Simulation summary

Crystal; Symmetry; Theory; Result; measured
Cr3 O6 Rb2; P-31m; r²SCAN+U; computed band gap 0.00 eV; -
antifluorite lithium telluride; -; r²SCAN; cell volume per atom 23.1 Å3/atom; volume = 22.93 Å³/atom (diffraction)
Ag2 Sb1 Se4 Sn1; R-3m; r²SCAN; formation energy from the elements -0.27 eV/atom; -
Ba2 Ca1 Mo1 O6; I4/m; HSE06; computed band gap 3.54 eV; -